Simulation summary

BAlAs2 in Pmn21 | GGA-PBEsol | calculated smallest direct gap: 0.301 eV
SnSi11 in R3, +3% biaxial strain in the (0001) plane | GFN1-xTB (tight binding) | energy relative to the unstrained cell: 20.83 meV/atom | mean in-plane stress, positive in tension: 4.626 GPa
rhombohedral PdBr2 in R-3m, no. 166 | rev-vdW-DF2 | volume: 23.8 Å³/atom [expt.: PdBr2 (C2/c): volume 27.39 Å³/atom (diffraction)]
ZrSnSe2Te2, sheet | GGA-PBEsol | lattice constant a: 3.818 Å | lattice constant b: 6.955 Å | mean distance to the nearest neighbour: 2.739 Å | height between the outermost atoms: 3.426 Å | shortest distance from Sn to its first shell of neighbours: 2.755 Å | longest distance from Sn to its first shell of neighbours: 2.956 Å
tetragonal Mg2ZrTiO6 in I4mm, no. 107 | GGA-PBEsol | electron effective mass: 0.50 m_e
MgPbO2 in P4/nmm, +1.6% uniaxial strain along [001] | GW (G0W0 from PBE) | calculated smallest direct gap: 2.780 eV
ω-Ti | GGA-PBEsol | lowest optical phonon at the zone centre (negative if imaginary): 138.1 cm⁻¹
monoclinic RuRh3Co2 in C2/m, no. 12 | SevenNet-l3i5 (machine-learned potential) (remark: without LO-TO splitting) | highest zone-center phonon: 238 cm-1
orthorhombic GaB3N3P in Pmm2, no. 25 | PBE+D3(BJ) | formation energy: -0.35 eV/atom
monoclinic ScVCl8 in P2, no. 3 | SevenNet-l3i5+D3(BJ) (machine-learned potential) (remark: without LO-TO splitting) | highest zone-center phonon: 411 cm-1
tetragonal MgZnS2 in P4/mmm, no. 123, in the unit cell of MgZnSe2 | GGA-PBE | shear modulus (Hill average): 23.99 GPa | Young's modulus (Hill average): 59.35 GPa | elastic constant C11: 85.28 GPa | elastic constant C12: -4.08 GPa | elastic constant C13: 31.34 GPa | elastic constant C33: 50.37 GPa
Al2CO in P-6m2 | GGA-PBE | volume: 10.7 Å³/atom